LiFePb$_2$O$_6$ (R3, #146) by r2SCAN+rVV10 → DOS within ~0.2 eV of E$_F$ 0.267 states/eV per atom, spin polarization near E$_F$ -73.08 %, largest single-site spin moment (m$_{max}$) 1.386 Bohr magnetons
SrHSCl (P6$_3$mc, #186) by r2SCAN (remark: doubtful: it relaxed to a cell whose proportions differ from the given one's by over 8%; without LO-TO splitting) → ω$_{max}$(Γ) 2727 cm⁻¹
RbYIn2I6 (R3) by SevenNet-0 (machine-learned potential) → bulk modulus K 10 GPa
HfRh$_2$Cu (P4/mmm, #123) by HSE06 → lowest zone-center optical phonon frequency (negative if imaginary) 121.0 cm⁻¹
Ca$_3$YLu$_2$Rh$_6$ (Cmmm, #65) by PET-OMAD-S (machine-learned potential) → E$_{form}$ -0.58 eV/atom
α-TiPt, under biaxial strain of +1% in the (001) plane by EAM (force field) → V/N 16.4 Å³/atom; vs expt.: unstrained TiPt (Pm-3m): volume 16.26 Å³/atom (diffraction)
Zr3Sb (Pm-3m), on the lattice of Ti3Sb by BEEF-vdW → DOS within ~0.2 eV of E$_F$ 1.259 states/eV per atom, avg. Fermi velocity v$_F$ 3.750 10⁵ m/s, Drude plasma energy ħω_p averaged over directions 5.846 eV, directionally averaged resistivity–mean free path product 6.600 10⁻¹⁶ Ω m²
InScAl2Sb4 (I-4) by PBEsol → lowest zone-center optical phonon frequency (negative if imaginary) 41.54 cm⁻¹
ordered Sn$_{0.25}$Ge$_{0.25}$Si$_{0.5}$O$_2$ (P2/m, #10) by HSE06 → calculated minimum direct band gap 4.577 eV
BSCl (P2$_1$/m, #11) by rev-vdW-DF2 → lowest zone-center optical phonon frequency (negative if imaginary) 91.13 cm⁻¹
CaAuPdGe$_2$ (I$\bar{4}$m2, #119) by PBEsol → bulk modulus K 93 GPa
Sc4Al3N7 (R3m) by HSE06 → calculated minimum direct band gap 2.538 eV
BiSb$_3$Te$_4$Br$_4$ (Cm, #8) by MACE-MPA-0+D3(BJ) (machine-learned potential) → V/N 34.2 Å³/atom
CaRu$_2$SiP (I4mm, #107), lattice fixed to that of SrRu$_2$SiP by HISS+SOC → calculated band gap 0.00 eV
Al$_2$BP$_3$ (P3m1, #156), at 3 GPa by r2SCAN → lowest zone-center optical phonon frequency (negative if imaginary) 96.24 cm⁻¹, average κ$_L$ at 300 K 38.01 W m⁻¹ K⁻¹, κ$_L$ perpendicular to c at 300 K 37.67 W m⁻¹ K⁻¹, lattice thermal conductivity κ$_L$ along c at 300 K 38.69 W m⁻¹ K⁻¹, Tr(κ$_L$)/3 at 300 K with zero isotopic mass variance 38.20 W m⁻¹ K⁻¹
RbAlTe$_2$ (I4/mcm, #140) by SG4 → calculated band gap 1.74 eV